Calculated properties

Compound & Symmetry & System & lab value & Theory & Result \\
\hline
silicon(IV) bromide & I-43m, no. 217 & - & - & PBE0-1/3 & computed smallest direct gap 7.023 eV \\
Li2TlAsS4 & I-42m, no. 121 & - & - & LC-ωPBE & computed smallest direct gap 7.109 eV \\
delafossite CuGaO2 & R-3m & - & CuGaO2 (Pna21): band gap = 1.47 eV (powder, diffuse reflectance absorption edge) & B1WC & computed smallest direct gap 3.464 eV \\
KSrHgAs & F-43m & on the lattice of KSrHgSb & - & HLE16 & computed smallest direct gap 1.383 eV \\
TiAuGa & F-43m, no. 216 & on the lattice of HfAuGa & - & LMBJ & computed smallest direct gap 0.825 eV \\
MgCd2Se2Te & Cm & on the lattice of MgZn2Se2Te & - & r²SCAN & computed smallest direct gap 1.893 eV \\
GaAl3PAs3 & Amm2, no. 38 & +3% biaxial strain in the (001) plane, other dimensions held & - & HSE06 & computed smallest direct gap 1.655 eV \\
MgCdZn3S5 & R3m, no. 160 & +1% biaxial strain in the (0001) plane & - & r2SCAN+D4 & computed smallest direct gap 2.338 eV \\
Ba2TiSnO6 & Fm-3m, no. 225 & at 6 GPa & - & CAM-B3LYP & computed smallest direct gap 8.094 eV \\
Ca4Mg2BiAsSb2 & Pm, no. 6 & - & - & HSE06 & computed smallest direct gap 1.180 eV; hole mass (harmonic mean over directions) 0.253 m_e; shear modulus (Hill average) 23.82 GPa; Young's modulus (Hill average) 59.35 GPa; Poisson's ratio (Hill average) 0.246; longitudinal speed of sound in a polycrystal 4.091 km/s \\
Ge3Si11 & I-4m2, no. 119 & on the lattice of Sn3Si11 & - & GW (G0W0@r2SCAN) & computed smallest direct gap 1.228 eV \\
HfTiSnO6 & P312 & at 1.5 GPa & - & GGA-PBEsol & computed smallest direct gap 2.534 eV \\
Bi3SbS4Br4 & P1, no. 1 & +1.2% biaxial strain in the (100) plane & - & LDA & computed smallest direct gap 1.565 eV \\
Al4GaP4As & Imm2 & - & - & evGW0@r2SCAN & computed smallest direct gap 2.495 eV \\
CsKS & R-3m, no. 166 & - & - & PBEsol+D3(BJ) & computed smallest direct gap 2.567 eV \\
NaCuS & P63/mmc, no. 194 & - & - & HSE03 & computed smallest direct gap 1.268 eV; hole mass (harmonic mean over directions) 0.335 m_e; shear modulus (Hill average) 25.67 GPa; Young's modulus (Hill average) 65.33 GPa; elastic constant C11 133.6 GPa; elastic constant C12 61.06 GPa \\
B8 magnesium telluride & - & +1.5% biaxial strain in the (0001) plane & unstrained MgTe (zincblende, F-43m): band gap = 3.4 eV (direct, low temperature) & GW (G0W0@r2SCAN) & computed smallest direct gap 2.902 eV \\
hafnium(IV) chloride & I-42m, no. 121 & on the lattice of TiCl4 & - & PBEsol0 & computed smallest direct gap 7.156 eV \\
Cs5F4I & C2/m, no. 12 & - & - & GGA-PBEsol & computed smallest direct gap 3.317 eV \\
NaGaO2 & I-42d & -3% biaxial strain in the (100) plane & - & mTASK & computed smallest direct gap 5.313 eV \\
GaAl2B2N5 & Cm, no. 8 & +1.8% shear strain between [001] and [010] & - & HSE06 & computed smallest direct gap 4.312 eV; energy relative to the unstrained cell 1.633 meV/atom; shear stress 3.381 GPa \\
GaAl4P2As3 & I-4m2, no. 119 & - & - & GGA-PBEsol & computed smallest direct gap 1.441 eV \\
ScGaAl2N4 & Cmmm, no. 65 & +1.5% uniaxial strain along [100], other dimensions held & - & B1WC & computed smallest direct gap 3.470 eV \\
MgCdS2 & R3m, no. 160 & +0.5% uniaxial strain along [0001] & - & GGA-PBEsol & computed smallest direct gap 1.818 eV \\